DFT results

r²SCAN run on TiHfPb2O6 [P4/mmm, tetragonal] (remark: doubtful: it includes the strain energy of another functional's geometry) finished: heat of formation = -2.70 eV atom⁻¹
PBEsol run on Ti2SrBaO6 [Pm, monoclinic], +2.25% axial strain in the [010] direction (remark: doubtful: the cells may differ in a second way, such as a distortion that only some of them made, so their differences needn't come from the stated change) finished: computed min. direct gap = 2.115 eV [measured: Ti2SrBaO6 (alloy, Pm-3m): smallest direct gap = 3.96 eV (film, optical transmittance)]
SevenNet-0 (machine-learned potential) run on B1 InN, +1.5% isotropic strain within the (001) plane finished: cell volume per atom = 13.3 A^3/atom [measured: unstrained InN (P63mc): volume = 15.39 Å³/atom (diffraction)]
HSE06@PBE run on Pb3CaI8, nanosheet finished: ionisation energy = 6.96 eV
rSCAN run on WMoS2Se2 [P-6m2, hexagonal] (remark: doubtful: it includes the strain energy of another functional's geometry) finished: heat of formation = -0.78 eV atom⁻¹
RPBE run on ScSi2TaO8 [I-4, tetragonal] (remark: doubtful: it includes the strain energy of another functional's geometry) finished: heat of formation = -2.75 eV atom⁻¹
r²SCAN+rVV10 run on Ga3NP2 [P3m1, trigonal] finished: Voigt–Reuss–Hill shear modulus = 59.30 GPa, E_VRH = 149.8 GPa, C11 = 184.3 GPa, C12 = 66.13 GPa, C13 = 53.51 GPa, C33 = 237.7 GPa
r²SCAN run on ScGaN2 [P4/mmm], on the lattice of ScAlN2 finished: average nearest-neighbor distance = 2.156 Å, Ga-site bond length averaged over the 6 nearest neighbours = 2.158 Å
PET-MAD-S 1.6+D3(BJ) (machine-learned potential) run on MoAsBr [R3m, rhombohedral] finished: heat of formation = -0.36 eV atom⁻¹
PBE run on CoNiSi2 [Pmm2], +1.5% shear strain between [001] and [010] finished: net spin moment = 0.08 Bohr magnetons per atom
PBEsol+D3(BJ) run on HgZnS2 [P-4m2, tetragonal], cell parameters taken from CdHgS2 finished: electron band mass = 0.05 m₀
HSE06@PBE run on Sb3InSe2Te4, sheet, -0.75% uniaxial strain in its plane, at right angles to a shortest lattice vector (remark: doubtful) finished: electron affinity (EA) = 4.26 eV
PBE+D3(BJ) run on antifluorite SnMg2 (remark: without LO-TO splitting) finished: ω_max(Γ) = 222 1/cm [measured: highest zone-centre phonon = 221 cm⁻¹ (antifluorite, ceramic, 300 K, Raman spectroscopy)]
PET-OMat-S (machine-learned potential) run on Sb3Al3PAs5 [P3m1, trigonal] finished: cell volume per atom = 29.0 A^3/atom
PBE run on IrRhO4 [Cmmm, orthorhombic], under an applied pressure of 16 GPa (remark: without LO-TO splitting) finished: ω_max(Γ) = 802 1/cm
r²SCAN run on Si3C2Ge [Imm2, orthorhombic] finished: DOS within ~0.2 eV of EF = 0.121 states/eV per atom
PBE+D3(BJ) run on Sb2S3 [C2/m], -4.5% uniaxial strain along [100] finished: cell parameter a = 13.39 Å, cell length b = 3.822 Å, c = 9.379 Å, D_calc = 4.757 g/cc, average nearest-neighbor distance = 2.506 Å, shortest center-to-vertex distance in the S coordination polyhedron = 2.476 Å [measured: unstrained Sb2S3 (stibnite, Pnma): density = 4.63 g/cm³ (calculated from X-ray cell)]
PBE run on Hf2S2SeTe [P3m1], on the lattice of Mo2S2SeTe finished: DOS within ~0.2 eV of EF = 0.695 states/eV per atom
r²SCAN run on FeMn [P4/mmm, tetragonal] (remark: doubtful) finished: DOS within ~0.2 eV of EF = 1.398 states/eV per atom, average Fermi velocity = 3.336 10⁵ m/s
PBEsol run on ZrHfO4 [P21, monoclinic], -1.5% isotropic strain within the (010) plane finished: computed bandgap = 4.04 eV
PBEsol run on HfPbO2S [P4/mmm, tetragonal], under an applied pressure of 2.5 GPa finished: cell volume per atom = 16.8 A^3/atom
PBEsol run on Tl2Ba [P63/mmc, hexagonal], +1.5% (0001) biaxial strain, out-of-plane dimension fixed finished: energy relative to the unstrained structure = 3.772 meV/atom, ⟨σ∥⟩ (tension positive) = 1.319 GPa
PBE run on SnTiSrBaO6 [I-4, tetragonal] finished: computed bandgap = 2.74 eV
PBE+U run on TaFeCuO4 [P4322, tetragonal] finished: cell parameter a = 6.165 Å, c = 9.115 Å